First-principles data

When K4CdAs2 (R-3m, rhombohedral) is calculated with r2SCAN, the atomic volume is 38.4 Å³/atom. When it is measured, the volume is 38.42 Å³/atom (diffraction).